DFT results

r²SCAN gives Zr2AuZn (P4/mmm) an E_form of -0.40 eV/atom.
MS1 predicts that ScZrTiAl (P4/nmm) (remark: doubtful: it includes the strain energy of another functional's geometry) has an E_form of -0.22 eV/atom.
SevenNet-0 (machine-learned potential) predicts that MgNbCo2 (Fm-3m) has an E_form of -0.09 eV/atom.
r2SCAN+SOC predicts that Au4Ag2Cd3 (C2/m) (remark: doubtful: it includes the strain energy of another functional's geometry) has an E_form of -0.12 eV/atom.
r2SCAN+SOC predicts that iridium trifluoride (R-3c) (remark: doubtful: it includes the strain energy of another functional's geometry) has an E_form of -1.55 eV/atom. As measured, it has a formation enthalpy of -1013 kJ/mol for Ir2F6 (0 K).
r2SCAN+D4 predicts that Cd2HgZn2Se5 (R3m) (remark: doubtful: it includes the strain energy of another functional's geometry) has an E_form of -0.65 eV/atom.
LDA predicts that Zr2Ti4VN7 (Imm2) (remark: doubtful: it includes the strain energy of another functional's geometry) has an E_form of -2.26 eV/atom.
HSE06 predicts that ordered AlP0.6Sb0.4 (Imm2) has an E_form of -0.50 eV/atom.
vdW-DF-C09 predicts that TaNiAl2 (P4/mmm) (remark: doubtful: it includes the strain energy of another functional's geometry) has an E_form of -0.43 eV/atom.
r2SCAN+D3(BJ) predicts that a free-standing 2D crystal of Hf2TiSe4Te2 (Cm) (layer count 1) has an E_form of -1.19 eV/atom.
r²SCAN predicts that ZrPtNi2Pd2 (Imm2) has an E_form of -0.46 eV/atom.
SevenNet-0 (machine-learned potential) predicts that Ba2Y2Ge2O (I4/mmm) has an E_form of -1.41 eV/atom.
r²SCAN predicts that Zr3AlN (Cmcm) has an E_form of -1.11 eV/atom.
r2SCAN+D3(BJ) predicts that TaSn2S4Se2 (C2/m) has an E_form of -0.70 eV/atom.
LDA gives Ca4Ag4Te4ICl3 (Cm) (remark: doubtful: it includes the strain energy of another functional's geometry) an E_form of -1.35 eV/atom.
GGA-PBEsol gives Ba8Ca (I4/mmm) an E_form of 0.03 eV/atom.
HSE06 gives ScZrN2 (R-3m) (remark: doubtful: it includes the strain energy of another functional's geometry) an E_form of -2.00 eV/atom.
WC predicts that Na2TeF6 (P312) has an E_form of -2.43 eV/atom.
HSE06 gives CaSc2Pd2 (P4/mbm) (remark: doubtful: it includes the strain energy of another functional's geometry) an E_form of -0.74 eV/atom.
revTPSS predicts that AgInTeS (I212121) (remark: doubtful: it includes the strain energy of another functional's geometry) has an E_form of -0.23 eV/atom.
HSE06 gives orthorhombic LaInO3 (Pnma) an E_form of -2.66 eV/atom.
r²SCAN predicts that Sc4FeTe (C2/c) has an E_form of -0.44 eV/atom.
GGA-PBEsol gives Mg5PdIn2 (I4/mmm) an E_form of -0.21 eV/atom.
r²SCAN gives Cs2Li2SeS (P-1) an E_form of -1.22 eV/atom.
r2SCAN+rVV10 gives Ta7Ni6 (R-3m) an E_form of -0.27 eV/atom.
GGA-PBEsol predicts that KNaSrCaBr6 (R3) has an E_form of -2.04 eV/atom.
PET-OMAD-S (machine-learned potential) predicts that ZrVN2 (P3m1) has an E_form of -1.51 eV/atom.
SOGGA predicts that Sc3BiSbTe (C2) (remark: doubtful: it includes the strain energy of another functional's geometry) has an E_form of -0.96 eV/atom.
revTPSS gives Bi3InTe6 (Cmc21) (remark: doubtful: it includes the strain energy of another functional's geometry) an E_form of -0.16 eV/atom.
PET-MAD-S 1.6+D3(BJ) (machine-learned potential) gives ordered Hg0.75Cd0.25Te (Pc) an E_form of -0.28 eV/atom.
PBEsol+D3(BJ) gives ordered SnS1.5Te0.5 (Pmc21) (remark: doubtful: it includes the strain energy of another functional's geometry) an E_form of -0.42 eV/atom.
r²SCAN predicts that magnesium selenite (Pnma) has an E_form of -1.80 eV/atom. In experiments on MgSeO3 (phase not stated), the formation enthalpy is -899.75 kJ/mol (298 K).